1. SnGeTe2 in R-3m: GGA-PBEsol lattice constant a 4.306 Å, lattice constant c 21.19 Å, density 6.538 g/cm³, mean distance to the nearest neighbour 3.013 Å, shortest distance from Sn to its first shell of neighbours 3.128 Å, longest distance from Sn to its first shell of neighbours 3.128 Å
2. Sn2Si6C7Ge in P3m1, under biaxial strain of +2.4% in the (0001) plane: GGA-PBE lattice constant a 3.366 Å, lattice constant c 22.04 Å, density 4.322 g/cm³, mean distance to the nearest neighbour 1.982 Å, shortest distance from Ge to its first shell of neighbours 2.285 Å, longest distance from Ge to its first shell of neighbours 2.405 Å
3. Sn4SiC3 in Pmm2, 0.5 GPa: rVV10 lattice constant a 3.014 Å, lattice constant b 3.555 Å, lattice constant c 14.45 Å, density 5.783 g/cm³, mean distance to the nearest neighbour 2.235 Å, shortest distance from Sn to its first shell of neighbours 2.125 Å
4. Ge2SSe in Pmn21, under biaxial strain of -1.5% in the (010) plane: rev-vdW-DF2 lattice constant a 3.728 Å, lattice constant b 10.88 Å, lattice constant c 4.289 Å, density 4.894 g/cm³, mean distance to the nearest neighbour 2.508 Å, shortest distance from S to its first shell of neighbours 2.447 Å
5. GaCoNd3Se7 in P63: GGA-PBE lattice constant a 10.21 Å, lattice constant c 6.592 Å; vs expt.: a = 10.23 Å (powder XRD)
6. AlVO3 in R-3, under biaxial strain of -1.5% in the (0001) plane: GGA-PBEsol lattice constant a 4.770 Å, lattice constant c 13.80 Å, density 4.613 g/cm³, mean distance to the nearest neighbour 1.869 Å, shortest distance from V to its first shell of neighbours 1.969 Å, longest distance from V to its first shell of neighbours 2.034 Å
7. Al3InPd2 in Fmm2, under biaxial strain of -2% in the (100) plane: GGA-PBEsol lattice constant a 5.530 Å, lattice constant b 8.710 Å, lattice constant c 8.306 Å, density 6.784 g/cm³, mean distance to the nearest neighbour 2.609 Å, shortest distance from Pd to its first shell of neighbours 2.576 Å
8. TiPbO2S in Amm2, 12 GPa: GGA-PBE lattice constant a 4.725 Å, lattice constant b 5.533 Å, lattice constant c 5.564 Å, density 7.287 g/cm³, mean distance to the nearest neighbour 2.104 Å, shortest distance from Ti to its first shell of neighbours 1.806 Å
9. LaPt2GeSn in Pmm2, -3% uniaxial deformation along [001]: GGA-PBEsol lattice constant a 4.528 Å, lattice constant b 4.542 Å, lattice constant c 10.03 Å, density 11.59 g/cm³, mean distance to the nearest neighbour 2.695 Å, shortest distance from Ge to its first shell of neighbours 2.448 Å
10. Si2CO6 in C2, 10 GPa: GGA-PBEsol lattice constant a 7.298 Å, lattice constant b 4.641 Å, lattice constant c 4.970 Å, density 3.239 g/cm³, mean distance to the nearest neighbour 1.477 Å, shortest distance from O to its first shell of neighbours 1.376 Å
11. NbTaC2 in P3m1: GGA-PBEsol lattice constant a 3.145 Å, lattice constant c 15.39 Å, density 11.26 g/cm³, mean distance to the nearest neighbour 2.216 Å
12. Ga2InScO6 in R3, R3 atomic arrangement with 100% mixed pairs: GGA-PBEsol lattice constant a 5.221 Å, lattice constant c 13.79 Å, density 6.049 g/cm³, mean distance to the nearest neighbour 1.970 Å
13. Mn2Na6O5 in P42/mnm: PBE+U lattice constant a 6.188 Å, lattice constant c 10.97 Å
14. CuScOTe in Pmm2, under biaxial strain of +1% in the (001) plane: GGA-PBEsol lattice constant a 3.896 Å, lattice constant b 4.111 Å, lattice constant c 4.467 Å, density 5.852 g/cm³, mean distance to the nearest neighbour 2.194 Å, shortest distance from Te to its first shell of neighbours 2.539 Å
15. 21R-SiC in R3m: GGA-PBEsol lattice constant a 3.081 Å, lattice constant c 52.89 Å, density 3.216 g/cm³, mean distance to the nearest neighbour 1.886 Å, shortest distance from Si to another atom 1.885 Å; vs expt.: a = 3.08, c = 52.89 Å (21R); SiC (phase not stated): density 3200 kg/m³, or 3.2 g/cm³ (filament)
16. LaB2C2 in P4/mbm, under biaxial strain of +2% in the (001) plane: GGA-PBE lattice constant a 5.510 Å, lattice constant c 3.946 Å, density 5.116 g/cm³, mean distance to the nearest neighbour 1.827 Å, shortest distance from La to its first shell of neighbours 2.860 Å, longest distance from La to its first shell of neighbours 2.906 Å; vs expt.: unstrained LaB2C2 (P4/mbm): a = 5.402, c = 3.959 Å (diffraction)